Simulation summary

In experiments on TiO2 (anatase, I41/amd), the smallest direct gap is 3.98 eV (experiment quoted from earlier work).
Q: What does HSE06 give for TiO2-II?
A: The calculated minimum vertical band gap is 4.163 eV.

Task: estimate the GFN1-xTB (tight binding) result for Mo2S3Se (R3m) (-3% biaxial strain in the (0001) plane, other dimensions held) (remark: doubtful: it relaxed to a cell whose proportions differ from the given one's by over 8%).
Answer: calculated minimum vertical band gap 1.316 eV

Task: estimate the PBE result for cubic CsO4Cl (F-43m) (biaxial ε_∥ = +1.6%, (001) plane).
Answer: calculated minimum vertical band gap 5.278 eV

In the lab, NbBiO4 (P-1) at ambient pressure shows a band gap of 3.36 eV (powder, diffuse reflectance).
Q: What does RPBE give for tetragonal NbBiO4 (I-4m2) (under an applied pressure of 20 GPa)?
A: The calculated minimum vertical band gap is 1.566 eV.

Task: estimate the PBE result for monoclinic NbGaO4 (P21/c).
Answer: calculated minimum vertical band gap 2.341 eV

Measurements on HfSe2 (P-3m1) find a smallest direct gap of 2.02 eV (1T, reflectivity).
Q: What does PBEsol0 give for 1T-HfSe2 (P-3m1)?
A: The calculated minimum vertical band gap is 2.813 eV.

Task: estimate the RPBE result for Cu2CdSiSe4 (I-4).
Answer: calculated minimum vertical band gap 0.773 eV

In experiments on ZnGeN2 (Pna21), the band gap is 3.4 eV (vapor-liquid-solid grown, photoluminescence).
Q: What does HSE06@PBE give for ZnGeN2 (P21/c)?
A: The calculated minimum vertical band gap is 2.772 eV.